First-principles data

| Crystal | Space group | System | Theory | V/N [Å^3/atom] | experiment |
|---|---|---|---|---|---|
| Co3ZnF8 | No. 10 | uniaxial strain ∥ [010]: -3% | PBE | 12 | - |
| CdZnO2 | No. 8 | uniaxial strain ∥ [010]: +1% | PET-MAD-S 1.6 (machine-learned potential) | 14 | - |
| NbW | No. 65 | at p = 6 GPa | PBE | 17 | - |
| Pb2MgH6 | No. 139 | - | PBEsol | 12 | - |
| tetragonal perovskite barium titanate | - | +1.5% (100) biaxial strain | PET-MAD-S 1.6 (machine-learned potential) | 13 | unstrained BaTiO3 (P4mm): volume = 12.86 Å³/atom (diffraction) |
| InGa5N6 | No. 157 | +2% (10-10) biaxial strain | PBEsol | 12 | - |
| Ti3VO8 | No. 12 | -1.5% (100) biaxial strain | PBEsol | 10 | - |
| AuMnC2O6 | No. 148 | at p = 10 GPa | LDA | 9 | - |
| BaSrTi2O6 (BST50) | No. 99 | uniaxial strain ∥ [110]: -0.8% | PBEsol | 12 | - |
| VWCN | No. 160 | - | PW91 | 10 | - |
| Pb2SnTiO6 | No. 107 | - | MACE-MPA-0 (machine-learned potential) | 14 | - |
| alpha-zirconium monosilicide | No. 62 | - | PBEsol | 17 | volume = 17.41 Å³/atom (diffraction) |
| TaWCN | No. 25 | uniaxial strain ∥ [001]: -1.5% | PBE | 11 | - |
| ZrSnGe4Si2O16 | No. 8 | uniaxial strain ∥ [001]: -1.6% | r2SCAN | 10 | - |
| KBiF6 (potassium hexafluorobismuthate) | No. 132 | at p = 2 GPa | WC | 17 | KBiF6 (P-4c2) at ambient pressure: volume = 17.33 Å³/atom (diffraction) |
| Pd2Ni2GeSi3 | No. 6 | - | PBE | 14 | - |
| BaPbO2 | No. 166 | - | AM05 | 25 | - |
| Sn3SiO8 | No. 148 | - | PET-OMat-S (machine-learned potential) | 10 | - |
| HfN | P63/mmc | +1.6% uniaxial strain along [0001] | PET-MAD-S 1.6 (machine-learned potential) | 12 | unstrained HfN (Fm-3m): volume = 11.53 Å³/atom (diffraction) |
| cubic cadmium peroxide | No. 205 | - | MACE-MPA-0+D3(BJ) (machine-learned potential) | 13 | - |
| PbGeO3 (lead metagermanate) | No. 8 | uniaxial strain ∥ [100]: +2% | LDA | 15 | unstrained PbGeO3 (R-3): volume = 17.08 Å³/atom (293 K, diffraction) |
| rock-salt PbSe | Fm-3m | -1.6% biaxial strain in the (001) plane | PBE | 29 | unstrained PbSe (Fm-3m): volume = 28.71 Å³/atom (diffraction) |
| CsCl-type ScIr | - | - | r2SCAN | 17 | volume = 16.48 Å³/atom (diffraction) |
| Na2CaOF2 | No. 123 | uniaxial strain ∥ [001]: +1% | revPBE+D3(BJ) | 17 | - |